GAM run on Ta2GaC MAX phase, biaxially strained by +1% in the (0001) plane finished: theoretical band gap = 0.00 eV
hybrid DFT (HSE06) run on Sc2SiO [R-3m] finished: theoretical band gap = 0.00 eV
DSH run on Ga2STe2 [Imm2], biaxially strained by -0.75% in the (100) plane finished: theoretical band gap = 2.54 eV
r²SCAN+rVV10 run on rhombohedral chromium trichloride finished: theoretical band gap = 2.35 eV [expt.: optical gap = 1.76 eV (single crystal, low-temperature absorbance)]
DFT (r2SCAN) run on ZrPdSi [Pnma], under an applied pressure of 2 GPa finished: theoretical band gap = 0.00 eV
mBEEF run on Sc2CrAuC [Cmmm], UUD spin structure finished: theoretical band gap = 0.00 eV
PBEsol+D3 run on AgSbO2 [Pma2] finished: theoretical band gap = 1.18 eV
r²SCAN-L run on HfMnCoPt [Pmmm], biaxially strained by +0.5% in the (001) plane finished: theoretical band gap = 0.00 eV
DFT (PBEsol) run on In4Al2P5As [P3m1], +1.6% biaxial strain parallel to (0001), zero out-of-plane strain finished: theoretical band gap = 0.62 eV
hybrid DFT (HSE06) run on Zr3SnSe2Te6 [P2/m] finished: theoretical band gap = 0.00 eV
evGW@r²SCAN run on Cu4Zr2Te5S [Cm] finished: theoretical band gap = 0.70 eV
vdW-DF-cx run on HfZrTiSe6 [P312], biaxially strained by +1% in the (0001) plane finished: theoretical band gap = 0.20 eV
HLE16 run on MgZnHg4S6 [Cm], on the lattice of MgZnHg4Se6 finished: theoretical band gap = 1.16 eV
HISS run on FeMnCo2Pt8 [P-31m], same cell size and shape as FeMnCo2Ni8 finished: theoretical band gap = 0.00 eV
vdW-DF-C09 run on TiW2Mo4Al [R3m] finished: theoretical band gap = 0.00 eV
DFT (r2SCAN) run on Y4As3Bi [Cmmm] finished: theoretical band gap = 0.00 eV
evGW0@r²SCAN run on SrSO [Imm2] finished: theoretical band gap = 3.76 eV
HSE06@PBE run on mercurous sulphate [P2/c] finished: theoretical band gap = 3.04 eV
evGW0@r²SCAN run on In3Ga4AlAs8 [Pm], biaxially strained by +1% in the (010) plane finished: theoretical band gap = 0.64 eV
DFT (PBEsol) run on UCu2P2O10 [C2/m] finished: theoretical band gap = 0.50 eV
GW (G₀W₀@r²SCAN) run on bismuth disulfide [C2/m], +1.6% strain along the [001] axis, no transverse cell relaxation finished: theoretical band gap = 1.67 eV [expt.: unstrained BiS2 (C2/m): optical gap = 1.1 eV (at an unstated temperature, by UV-Vis-NIR spectroscopy)]
DFT (PBEsol) run on Ti2Co2Ag [P4/mbm] finished: theoretical band gap = 0.00 eV
DFT (PBEsol) run on Mn4HgO5 [I4/m], ferromagnetic finished: theoretical band gap = 0.00 eV
hybrid DFT (HSE06) run on UCd [P4/mmm] (remark: doubtful: it relaxed to a cell whose proportions differ from the given one's by over 8%) finished: theoretical band gap = 0.00 eV
r²SCAN+D3(BJ) run on alpha-selenium(IV) oxide, shear strain of +2.25% between the [110] and [001] directions finished: theoretical band gap = 3.97 eV
hybrid DFT (HSE06) run on Ge3Bi2Te6 [R3m], at 4 GPa finished: theoretical band gap = 0.00 eV [expt.: Ge3Bi2Te6 (R-3m) at ambient pressure: band gap = 0.24 eV (0 K, intrinsic conductivity against temperature)]
OFR2 run on Ti15In6Bi2As [Fmmm] finished: theoretical band gap = 0.00 eV
DFT (PBEsol) run on Cu2AuAl [P4/mmm] finished: theoretical band gap = 0.00 eV
hybrid DFT (HSE06) run on Ca2In [Cmcm] finished: theoretical band gap = 0.00 eV
hybrid DFT (HSE06) run on MoWN2 [P-6m2] finished: theoretical band gap = 0.00 eV
HSE06+D3(BJ) run on C8H10N2O3 [Cc], under an applied pressure of 2 GPa finished: theoretical band gap = 3.46 eV
hybrid DFT (HSE06) run on Ba3CdO4 [Cmmm] finished: theoretical band gap = 2.95 eV